DFT results

[HSE06 hybrid DFT] PtGa2Cl8 in C2/m: theoretical bandgap energy = 3.80 eV
[r2SCAN meta-GGA] tetragonal AcHHgMg in P4/nmm: mean ε2 over 800–2500 nm (interband only, no Drude term) = 18
[r2SCAN meta-GGA] triclinic GeMnPt3 in P-1: manganese 3d occupation number per atom = 5.4, Mn 3d-band center vs. EF (occupied states) = -3.28 eV, platinum 5d occupation number per atom = 9.1, Pt 5d-band center vs. EF (occupied states) = -3.61 eV, germanium 4s occupation number per atom = 1.4, Ge 4s-band center vs. EF (occupied states) = -10.00 eV
[r2SCAN+rVV10] monoclinic Cl2I4NbRb2 in C2/m: formation energy from the elements = -1.40 eV per atom
[r2SCAN meta-GGA] monoclinic Ag5Ga5Mg2 in C2/m: bandwidth of hyperbolic dispersion = 0.00 eV, mean ε2 over 800–2500 nm (interband only, no Drude term) = 61
[r2SCAN meta-GGA] trigonal CsF6KRe in P-31c: distance to the convex hull = 43 meV/atom, cohesive energy per atom = 4.34 eV per atom, D_calc = 3.87 g cm⁻³, formation energy per atom including spin-orbit coupling = -2.736 eV per atom
[r2SCAN meta-GGA] tetragonal Ba2MgRh4Sn3 in P-4m2: modulus of rigidity (G) = 30.8 GPa, E = 82.5 GPa, transverse contraction ratio = 0.34, D_calc = 7.72 g cm⁻³, hydrostatic bulk modulus = 85.5 GPa, AU = 0.27
[r2SCAN meta-GGA] hexagonal As3Ga3Ti10 in P-62m: As quadrupolar coupling magnitude = 52.4 MHz, highest zero-field quadrupole resonance frequency of the As nuclei = 28.8 MHz
[HSE06 hybrid DFT] rhombohedral Cl9Cs2Mn3Rb in R-3m: theoretical min. direct gap = 5.38 eV
[r2SCAN+rVV10] rhombohedral AgPd3Te6 in R3: DOS at EF with SOC = 0.48 per eV per atom
[r2SCAN + SOC] monoclinic FO4PZn2 in C2/c: VB spin splitting = 0.00 meV, valence-band spin-splitting coefficient α = 0.00 eV Å, conduction-band spin splitting = 0.00 meV, k-linear conduction-band spin-splitting coefficient = 0.00 eV Å
[r2SCAN+U+rVV10 shifted to the HSE06 gap] monoclinic Al2Br8Ti in C2/c: direct absorption onset at α = 1 μm⁻¹ = 4.28 eV, theoretical E_onset − Eg = 1.30 eV, direct absorption onset at α = 10 μm⁻¹ = 5.72 eV, absorption coefficient at 589 nm from direct transitions = 0.00 per μm, ideal solar cell efficiency for a 0.5 μm thick absorber with direct absorption only = 0.2 %
[r2SCAN meta-GGA] monoclinic CrOSe in C2/m: dNN(Cr–O) = 1.98 Å, Se–Se nearest-neighbor distance = 2.36 Å
[r2SCAN+rVV10] cubic Cl6Rb3Sc in Fm-3m: conduction-band density-of-states effective mass = 11 m_e, effective density of states in the conduction band at 300 K = 8.8e+20 cm^-3, ΔE to next CB = 0.00 eV, mh* = 3.4 m_e, valence band DOS mass = 12 m_e, effective density of states in the valence band at 300 K = 9.9e+20 cm^-3
[r2SCAN meta-GGA] orthorhombic LaPt10Sr in Pmmm: principal EFG component Vzz at the Sr site = 7.07 ×10²¹ V/m², η of the EFG at Sr = 0.03, Sr quadrupolar coupling magnitude = 52.1 MHz, highest zero-field quadrupole resonance frequency of the Sr nuclei = 8.69 MHz, principal EFG component Vzz at the La site = 14.1 ×10²¹ V/m², η of the EFG at La = 0.05
[HSE06 hybrid DFT] trigonal CaCdCs2I6 in P-3m1: theoretical bandgap energy = 3.23 eV
[r2SCAN+rVV10] orthorhombic AsGe3KP2 in Pmc21: atomic volume = 25.5 A^3/atom
[r2SCAN meta-GGA] tetragonal Al2MgNi2 in P4/mbm: CIE L* = 80, a* coordinate in CIELAB color space = 1, CIELAB b* (+ yellow, − blue) = 4, CIE 1976 a,b chroma = 5
[r2SCAN meta-GGA] Ag2InF5 in Pnma: CBM effective mass = 0.42 m_e
[r2SCAN meta-GGA] dolomite CaMg(CO3)2 in R-3: modulus of rigidity (G) = 47.7 GPa, E = 123 GPa, transverse contraction ratio = 0.29, D_calc = 2.88 g cm⁻³, hydrostatic bulk modulus = 94.6 GPa, AU = 1.6 [measured: shear modulus 45.7 GPa (dolomite, 298 K, Voigt-Reuss-Hill average), Young's modulus 116.6 GPa (dolomite), Poisson's ratio 0.295 (dolomite), density 2.85 g/cm³ (dolomite, 298 K), bulk modulus 94.9 GPa (dolomite, ordered, single crystal, ultrasonic)]
[r2SCAN meta-GGA] Y3Mg2AgAu3 in Amm2: reflectivity at 450 nm = 58 %, reflectivity at 550 nm = 62 %, reflectivity at 633 nm = 59 %, reflectivity at 650 nm = 58 %
[r2SCAN meta-GGA] cubic FeRuSiTi in F-43m: bulk modulus K = 254 GPa
[r2SCAN meta-GGA] MgHf4SnC2 in P-6m2: avg. Bader charge (Mg) = 1.14 e, avg. Bader charge (Hf) = 1.11 e, avg. Bader charge (Sn) = -0.97 e, avg. Bader charge (C) = -2.30 e
[r2SCAN meta-GGA] NbFeIrPt in I-4m2: C_abs/V of a small sphere in water (400–700 nm) = 8.4 μm²/μm³, C_abs/V of a small sphere in water (700–1350 nm) = 4.2 μm²/μm³